DFT results

Formula  Space group  Case  Theory  Remark  Result  measured
ZrNbO₄  P4/mmm  -  MACE-MPA-0 (machine-learned potential)  -  average volume per atom 11 Å3/atom  -
TlCdCl3  Pm-3m  -  r2SCAN0  -  computed minimum vertical band gap 5.195 eV  -
BaSnSe₂Te  -  2D slab  WC  -  computed E_gap 0.0 eV  -
L12-ordered NiPd₃  -  -  LDA  -  average volume per atom 13 Å3/atom  -
CdHgSeTe  R3m  -  PBE+D3  -  lowest optical phonon frequency at Γ (imaginary shown as negative) 20.31 cm^-1  -
KAs₂  Fd3̄m  -  MACE-MPA-0 (machine-learned potential)  -  average volume per atom 24 Å3/atom  -
Ba₂LaTaO₆  R3̄  -  GW (G0W0 from PBEsol)  -  computed minimum vertical band gap 5.338 eV  -
ZrTiO₄  Cmmm  (001) biaxial strain, ε_∥ = +2%, ε_⊥ = 0  GW (G0W0 from PBEsol)  -  computed minimum vertical band gap 3.601 eV  unstrained ZrTiO4 (alloy, Pbcn): band gap 3.65 eV (diffuse reflectance at room temperature)
In₄PAs₃  Pc  -  PBEsol  -  density ρ 5.393 g/cc; mean NN distance 2.592 Å; unit-cell parameter a 7.397 Å; b-axis lattice constant 8.540 Å; cell length c 7.391 Å; β angle of the conventional unit cell 109.4 °  -
MgZnO₂  P4̄m2  -1.2% equibiaxial strain in (001)  PBE  -  conduction-band effective mass 0.26 m_e  -
Se  P3121  -  PBE+SOC  -  computed minimum vertical band gap 0.345 eV  smallest direct gap 1.95 eV (at an unstated temperature)
SnGe  P6₃/mmc  -  PBE  doubtful  ⟨v_F⟩ 10.40 10⁵ m/s  -
Nb₂Mo₂Se₅S  Pm  -  PBE  -  density of states N(E) averaged over approximately E_F ± 0.2 eV 0.429 states/eV per atom  -
4Hb-TaS2  P63/mmc  -  MACE-MPA-0 (machine-learned potential)  doubtful: it includes the strain energy of another functional's geometry  formation energy from the elements -1.0 eV per atom  TaS2 (hexagonal): formation enthalpy -354 kJ/mol (298 K)
LaRu₂Cd₂B  P4/mmm  -  LDA  -  formation energy from the elements -0.1 eV per atom  -
Mg₁₄AlGa  P6̄m2  -  SCAN  doubtful: it includes the strain energy of another functional's geometry  formation energy from the elements 0.0 eV per atom  -
InAlO3  R-3c  on the lattice of LaAlO3  PBE  -  computed minimum vertical band gap 1.648 eV  -
AgSe  C2/c  -  PBEsol  -  density ρ 7.283 g/cc; mean NN distance 2.529 Å; unit-cell parameter a 6.421 Å; b-axis lattice constant 4.346 Å; cell length c 6.421 Å; β angle of the conventional unit cell 108.0 °  -
Fe₅Co₃Pt₂  P4/mmm  -  LDA  -  density of states N(E) averaged over approximately E_F ± 0.2 eV 0.920 states/eV per atom; electron spin polarization in an energy window around E_F -52.79 %; maximum local spin moment 2.761 Bohr magnetons  -
CdZn₃S₃Se  Cm  -  LDA  -  direction-averaged hole mass m_h (harmonic mean) 0.310 m_e  -
IrCo₄Si₁₀  I4/mmm  -  PBE  -  formation energy from the elements -0.5 eV per atom  -
Pb₂FeTaO₆  P4/mmm  -  MACE-MPA-0 (machine-learned potential)  not the ground state  lowest optical phonon frequency at Γ (imaginary shown as negative) -110.0 cm^-1  -
Bi₂O₂Se  I4/mmm  under uniaxial strain of +1.5% in the [001] direction  PBEsol  -  unit-cell parameter a 3.863 Å; cell length c 12.33 Å; density ρ 9.546 g/cc; mean NN distance 2.508 Å; smallest first-neighbour distance of selenium 3.273 Å; maximum first-shell bond length around selenium 3.863 Å  unstrained Bi2O2Se (body-centred tetragonal layered, I4/mmm): a = 3.89 Å (X-ray diffraction)
CdCl₂  -  2D slab, uniaxially strained in-plane by +3%, normal to a shortest lattice vector  revTPSS  -  E_vac − E_VBM 8.1 eV  -
AuSbO2  R-3m  -  r2SCAN  doubtful: it includes the strain energy of another functional's geometry  formation energy from the elements -0.6 eV per atom  -
PbMgSSe  P3m1  -  PBEsol  -  average volume per atom 31 Å3/atom  -
TaRuCoIn  P4mm  -  PBE  -  formation energy from the elements -0.2 eV per atom  -
β-Ge₃N₄  P6₃/m  -  HSE06+D3(BJ)  -  computed minimum vertical band gap 3.515 eV  -
TiVFe₂  P4/mmm  (001) biaxial strain, ε_∥ = +2%, ε_⊥ = 0  PBEsol  doubtful  elastic strain energy 13.78 meV atom⁻¹  -
Li₂TaNbO₆  Fm3̄m  -  PBE0@PBE  -  computed E_gap 4.5 eV  -
PtAl  P6̄m2  -  PET-OMat-S (machine-learned potential)  without LO-TO splitting  top zone-centre optical mode 302 cm^-1  -
ZnHgSSe  R3m  +1% equibiaxial strain in (0001)  PBE  -  computed minimum vertical band gap 0.271 eV  -